First-principles data

formula; space group; system; experimental value; theory; remark; result
epsilon-Co3N; -; +0.8% (10-10) biaxial strain; -; SevenNet-l3i5 (machine-learned potential); -; mean atomic volume 9.9 A^3/atom
Fe2P2O7; C2/m; -; -; r²SCAN; -; maximum local spin moment 3.692 μB
Ni3N; P6_322; -; "a = 4.63, c = 4.31 Å; Ni3N (hexagonal, P6322): density = 7.66 g/cm³"; GGA-PBEsol; -; "length of lattice vector a 4.546 angstrom; c-axis length 4.239 angstrom; D_calc 8.320 g cm⁻³; average distance from each atom to its closest neighbor 1.857 angstrom"
W2MoSe4Te2; P3m1; +0.75% (0001) biaxial strain; -; LDA; doubtful; hole effective mass (harmonic mean over directions) 1.025 m_e
γ-Mg2GeO4; -; using the Mg2SiO4 cell parameters; Mg2GeO4 (spinel, Fd-3m): optical gap = 5.1 eV (film, spectroscopic ellipsometry); PBE0; -; calculated direct gap Eg,dir 6.452 eV
Ga2SbP; Pmc2_1; -; -; PET-OMAD-S+D3(BJ) (machine-learned potential); -; "polycrystalline shear modulus in the Voigt-Reuss-Hill approximation 35.47 GPa; modulus of elasticity (Hill average) 90.58 GPa; νH 0.277; hardness (Vickers, empirical estimate) 5.356 GPa; longitudinal wave velocity of the polycrystalline aggregate 4.683 km s⁻¹; transverse elastic wave velocity in the polycrystal 2.602 km s⁻¹"
Zr4RuRh; P4/mmm; -; -; MS-B86bl; -; mean atomic volume 19.1 A^3/atom
Al2Mo2AgCu3; P4mm; -; -; PET-OMat-S (machine-learned potential); -; mean atomic volume 14.2 A^3/atom
MgPd3; Pmmn; at p = 12 GPa; -; LDA; -; density of states within about 0.2 eV of the Fermi energy 0.743 states/eV per atom
IrNi3Cu4; Cmm2; -; -; GGA-PBEsol; without LO-TO splitting; ω_max(Γ) 286 cm^-1
PtNiCu2Al6; P3m1; -; -; PET-OMat-S (machine-learned potential); without LO-TO splitting; ω_max(Γ) 365 cm^-1
Si; C2/m; -; Si (diamond cubic, Fd-3m): band gap = 1.12 eV (300 K, absorptance spectroscopy with Tauc analysis); HSE06; -; calculated bandgap 0.90 eV
B8P6SbAs; Amm2; -2.4% uniaxial strain parallel to [001]; -; GFN1-xTB (tight binding); -; calculated direct gap Eg,dir 1.361 eV
RuCu3Al; I4mm; -; -; SCAN+rVV10; doubtful: it includes the strain energy of another functional's geometry; ΔEf 0.01 eV per atom
TiMoCo6; P-6m2; -; -; MACE-MPA-0 (machine-learned potential); without LO-TO splitting; ω_max(Γ) 248 cm^-1
Ba2RuFeO6; P4/mmm; ordered P4/mmm structure with 67% unlike-atom pairs; -; SOGGA; -; calculated bandgap 0.00 eV